{"compound": "Rb2AgLaCl6", "space_group": "Fm-3m, no. 225", "system": "on the lattice of Cs2AgLaCl6", "method": "WC", "calculated Eg^dir [eV]": 3.796}
{"compound": "Ag5SbO4Se", "space_group": "P4/nmm, no. 129", "method": "DFT-r2SCAN", "remark": "doubtful: the gap is so narrow that the bands may be crossed or inverted", "calculated Eg^dir [eV]": 0.446}
{"compound": "HgWO4", "space_group": "I41/a", "method": "DFT (LDA)", "calculated Eg^dir [eV]": 1.881}
{"compound": "KLaTi2O6", "space_group": "Amm2", "method": "BLYP", "calculated Eg^dir [eV]": 2.122}
{"compound": "Sc3AlO6", "space_group": "R3", "method": "evGW0@r2SCAN", "calculated Eg^dir [eV]": 7.451, "median energy of optical transitions [eV]": 11.35}
{"compound": "La3Au3Sb2AsH3", "space_group": "R3, no. 146", "method": "DFT-HSE06", "calculated Eg^dir [eV]": 1.016, "orientationally averaged effective hole mass (harmonic average) [m0]": 0.160}
{"compound": "C6H11NO2", "space_group": "P-1", "system": "+1% uniaxial strain along [010]", "method": "r2SCANh", "remark": "doubtful: a label or description may not fit the structure that was computed", "calculated Eg^dir [eV]": 6.263}
{"compound": "Sc2BiSbSe6", "space_group": "Cm, no. 8", "method": "HSE06+D3(BJ)", "calculated Eg^dir [eV]": 1.344, "orientationally averaged effective hole mass (harmonic average) [m0]": 0.691}
{"compound": "NiAs-type MgTe", "system": "+0.5% uniaxial strain along [1-100]", "method": "DFT (LDA)", "calculated Eg^dir [eV]": 1.923, "expt.": "unstrained MgTe (F-43m): band gap = 3.5 eV (quoted in the Experimental column of Table 1)"}
{"compound": "C4H10N12O8", "space_group": "C2/c, no. 15", "system": "at 3 GPa", "method": "SCAN+rVV10", "calculated Eg^dir [eV]": 3.501}
{"compound": "C3S8", "space_group": "P-1, no. 2", "system": "at 3 GPa", "method": "HISS", "calculated Eg^dir [eV]": 2.786}
{"compound": "Cs2AuBi", "space_group": "Cmcm, no. 63", "method": "M11", "calculated Eg^dir [eV]": 5.055}
{"compound": "CsNa2P", "space_group": "Fm-3m, no. 225", "method": "DFT-HSE06", "calculated Eg^dir [eV]": 1.603, "orientationally averaged effective hole mass (harmonic average) [m0]": 0.339}
{"compound": "ordered Rb0.5Li1.5S", "space_group": "C2/m, no. 12", "method": "AM05", "calculated Eg^dir [eV]": 3.129}
{"compound": "InGaSc5Sb7", "space_group": "R3m, no. 160", "system": "on the lattice of InGaAl5Sb7", "method": "DFT-PBEsol", "calculated Eg^dir [eV]": 0.474}
{"compound": "K3Ca2F7", "space_group": "I4/mmm, no. 139", "method": "DD-RSH-CAM", "calculated Eg^dir [eV]": 12.47, "median energy of optical transitions [eV]": 23.96}
{"compound": "chalcopyrite MgSiP2", "space_group": "I-42d, no. 122", "method": "DD-PBE0", "calculated Eg^dir [eV]": 1.915, "median energy of optical transitions [eV]": 5.331, "expt.": "band gap = 2.03 eV (chalcopyrite)"}
{"compound": "CsBaI3", "space_group": "Cmcm, no. 63", "method": "DFT-PBEsol", "calculated Eg^dir [eV]": 3.750}
{"compound": "Sc2TaVO8", "space_group": "Amm2, no. 38", "method": "DFT-HSE06", "calculated Eg^dir [eV]": 4.879}
{"compound": "La2GeBr2", "space_group": "P-3m1, no. 164", "system": "+2.25% shear strain between [1-100] and [11-20]", "method": "HSE06+D3", "calculated Eg^dir [eV]": 0.770, "orientationally averaged effective hole mass (harmonic average) [m0]": 0.785, "energy relative to the unstrained structure [meV atom⁻¹]": 1.296, "shearing stress [GPa]": 0.547}
{"compound": "B-Ta2O5", "system": "+0.75% uniaxial strain along [100]", "method": "DFT-HSE06", "calculated Eg^dir [eV]": 4.803, "energy relative to the unstrained structure [meV atom⁻¹]": 0.520, "uniaxial stress (tension positive) [GPa]": 2.043, "expt.": "unstrained Ta2O5 (Amm2): band gap = 4.0 eV (powder, diffuse reflectance)"}
{"compound": "SrB2PtO6", "space_group": "R-3, no. 148", "system": "-3.6% biaxial strain in the (0001) plane", "method": "DFT-HSE06", "calculated Eg^dir [eV]": 4.505, "orientationally averaged effective hole mass (harmonic average) [m0]": 2.277, "mean in-plane stress (negative in compression) [GPa]": -9.028}
{"compound": "Cu2ZnSiS4", "space_group": "Pmn21", "system": "+0.75% uniaxial strain along [001]", "method": "DFT-HSE06", "calculated Eg^dir [eV]": 2.692, "median energy of optical transitions [eV]": 7.380, "expt.": "unstrained Cu2ZnSiS4 (wurtz-stannite, Pmn21): smallest direct gap = 3.32 eV (300 K)"}
{"compound": "C13H10N4O5", "space_group": "C2, no. 5", "system": "+3% biaxial strain in the (010) plane, other dimensions held", "method": "HSE06+D3", "calculated Eg^dir [eV]": 3.149, "energy relative to the unstrained structure [meV atom⁻¹]": 0.910, "mean in-plane stress (negative in compression) [GPa]": 0.880}